Simulation summary

- Cu5Co3 in Im-3m: DFT-LDA (remark: doubtful: it includes the strain energy of another functional's geometry) formation enthalpy 0.26 eV per atom
- Sn3Se4Te2 in P-3m1, no. 164: rev-vdW-DF2 average volume per atom 28.1 Å³/atom
- ScIn2GaO6 in R3, no. 146: DFT (PBE) a-axis length 5.407 Å, c lattice constant 14.38 Å, crystal density 6.026 g/cc, mean NN distance 2.070 Å, shortest center-to-vertex distance in the In coordination polyhedron 2.128 Å, distance from In to its farthest first-shell neighbor 2.324 Å
- SnSSe in P3m1, -1.6% biaxial strain in the (0001) plane: SevenNet-0+D3(BJ) (machine-learned potential) average volume per atom 23.3 Å³/atom
- NaLiH2S2 in Pccm, no. 49: PET-OMat-S (machine-learned potential) frequency of the lowest Γ-point optical mode (negative values denote imaginary frequencies) 34.07 cm⁻¹
- ScLuO3 in P-3m1, no. 164: DFT (PBEsol) θD^el 353.1 K
- vacancy-ordered double perovskite cesium hexachloroplumbate(IV), uniaxial [111] strain of +2.25%, laterally clamped: RPBE electron effective mass m* 0.74 m_0
- Sn2Pt2S7Se in P3m1: PBE+D3(BJ) electron effective mass m* 0.39 m_0
- rhombohedral double perovskite Ba2BiTaO6, (0001) in-plane biaxial strain of +2%, no out-of-plane cell relaxation: DFT (PBE) theoretical Eg^dir 2.629 eV [experiment: Ba2BiTaO6 (R-3): band gap = 3.2 eV (film, 40 nm, optical absorption)]
- In6AlP2As5 in Cm, no. 8: DFT (PBE) formation enthalpy -0.29 eV per atom
- Y3GeN3O2 in Fmm2, no. 42: HSE06@PBE theoretical bandgap energy 3.57 eV
- Zr3Sn in Fm-3m, no. 225, constrained to the Ti3Sn lattice: DFT (r2SCAN) electronic DOS in a window of about ±0.2 eV centered on the Fermi energy 1.082 states/eV per atom, ⟨vF⟩ 3.106 10⁵ m/s
- ZrWTe8 in P422, no. 89, biaxial ε∥ = +1.2%, (001) plane: DFT (PBEsol) average volume per atom 29.2 Å³/atom
- In2S3 in R-3c, +3% biaxial strain in the (11-20) plane: PET-OMat-S (machine-learned potential) strain energy 11.78 meV/atom, mean in-plane normal stress in the tension-positive convention 2.650 GPa
- InBiNi2O6 in R3, no. 146: DFT (r2SCAN) (remark: doubtful: a missing or small moment may come from starting with too little spin, or none; without LO-TO splitting) top zone-centre optical mode 540 cm⁻¹
- Zn5Ge in R32, +0.75% biaxial strain in the (0001) plane: DFT (PBE) average volume per atom 17.0 Å³/atom
- paraelectric lithium tantalate: HSE06@PBE theoretical Eg^dir 5.218 eV [experiment: LiTaO3 (R3c): smallest direct gap = 4.9 eV (298 K)]
- MnSb2F12, sheet: DFT (r2SCAN) conduction band minimum below the vacuum level 5.64 eV
- WMoS3Te in P3m1, no. 156: PBE+D3(BJ) a-axis length 3.230 Å, c lattice constant 12.52 Å, crystal density 7.392 g/cc, mean NN distance 2.461 Å, shortest center-to-vertex distance in the W coordination polyhedron 2.423 Å, distance from W to its farthest first-shell neighbor 2.425 Å
- Mo4Cr4CN7 in P3m1, no. 156, biaxial ε∥ = +2%, (0001) plane: DFT (PBEsol) (remark: doubtful) electronic DOS in a window of about ±0.4 eV centered on the Fermi energy 0.622 states/eV per atom
- Ba3GeSe4 in P4/mmm, on the lattice of Pb3GeSe4: DFT (PBEsol) hole eff. mass (directional harmonic avg.) 0.196 m_0
- PTaBr8 in P2/m, no. 10: PET-OMat-S+D3(BJ) (machine-learned potential) bulk modulus 16 GPa
- Fe2CoNi in P4/mmm, no. 123, ε_[001] = +1%, uniaxial: DFT (PBE) electronic DOS in a window of about ±0.2 eV centered on the Fermi energy 1.148 states/eV per atom, ⟨vF⟩ 2.365 10⁵ m/s, spin polarisation near the Fermi level -75.21 %, maximum site-projected spin moment 2.661 μB
- Rb4Cd2CS2 in P4/mmm, no. 123, at a pressure of 1.5 GPa: DFT (PBE) a-axis length 4.988 Å, c lattice constant 10.43 Å, crystal density 4.115 g/cc, mean NN distance 2.947 Å, average distance from the Rb site to its first coordination shell 3.505 Å
- WMn in Pm-3m, no. 221: DFT (PBEsol) (remark: not the ground state) bulk modulus 290 GPa
- germanium monosulfide (GeS) in R3m, no. 160: DFT (PBE) theoretical bandgap energy 0.51 eV [experiment: GeS (phase not stated): band gap = 1.65 eV (direct)]
- Cd4S3Se in Pm, no. 6: PET-OMat-S (machine-learned potential) average volume per atom 27.1 Å³/atom
- Zn3S2Se in P3m1, at 3 GPa: Stillinger-Weber (force field) (remark: without LO-TO splitting) top zone-centre optical mode 477 cm⁻¹
- HfTiVN3 in P-3m1, no. 164, P-3m1 configuration, 0% heteroatomic pairs: SevenNet-l3i5 (machine-learned potential) energy relative to the P3m1 ordering -45.47 meV/atom
- LiNb2O5 in Cmmm, no. 65, uniaxial [010] strain of +2.25%, laterally clamped: DFT (PBEsol) electronic DOS in a window of about ±0.2 eV centered on the Fermi energy 0.222 states/eV per atom, strain energy 5.448 meV/atom, uniaxial normal stress (compression negative) 6.241 GPa
- In3Al2P5 in R3m, no. 160: GFN1-xTB (tight binding) (remark: without LO-TO splitting) top zone-centre optical mode 389 cm⁻¹
- europium(II) carbonate (EuCO3) in R3m, no. 160, at a pressure of 3 GPa: PET-OMat-S (machine-learned potential) average volume per atom 12.6 Å³/atom